{"compound": "TiVO4", "space_group": "No. 26", "method": "HSE06", "calculated widest gap near the Fermi level [eV]": 2.296, "calculated gap between filled and empty levels [eV]": 2.296, "largest spin moment on one atom [μB]": 0.791}
{"compound": "W3MoSi8", "space_group": "No. 65", "system": "As atom occupying a Si lattice site (next to 1 Mo, 5 Si and 4 W), site fraction 1/16", "method": "r2SCAN", "lattice constant a [Å]": 6.441, "lattice constant b [Å]": 15.66, "lattice constant c [Å]": 3.224, "mean distance from the doped site to its 10 nearest neighbours [Å]": 2.655, "change in volume per atom [%]": 1.007}
{"compound": "KO2Cl", "space_group": "No. 63", "method": "r2SCAN", "lattice constant a [Å]": 6.149, "lattice constant b [Å]": 6.330, "lattice constant c [Å]": 7.337, "lab value": "a = 6.145, b = 6.38, c = 7.375 Å (293 K, diffraction, on the paper's own axes)"}
{"compound": "Ca4Mg2CoRh3", "space_group": "No. 5", "method": "HISS", "density of states within about 0.4 eV of the Fermi level [states/eV per atom]": 0.330, "spin polarisation near the Fermi level [%]": -2.08, "largest spin moment on one atom [μB]": 2.013}
{"compound": "SrYAgSe3", "space_group": "No. 63", "system": "Br atom occupying a Se lattice site (5-fold site), site fraction 1/18", "method": "HSE06", "calculated widest gap near the Fermi level [eV]": 2.112, "calculated gap between filled and empty levels [eV]": 0.000}
{"compound": "Ba2F2BrI", "space_group": "No. 99", "system": "neutral native F interstitial, 24-atom supercell, referenced to the pure elements", "method": "MS1", "remark": "doubtful: it includes the strain energy of another functional's geometry", "defect formation energy [eV]": -0.96}
{"compound": "MgTaPt2", "space_group": "No. 123", "method": "MACE-MPA-0 (machine-learned potential)", "remark": "without LO-TO splitting", "top optical phonon [cm-1]": 244}
{"compound": "V2OF4", "space_group": "P-1", "system": "neutral F vacancy (3-fold site), 28-atom cell", "method": "r²SCAN+D3(BJ)", "net spin moment of the cell [μB]": 17, "largest spin moment on one atom [μB]": 1.727}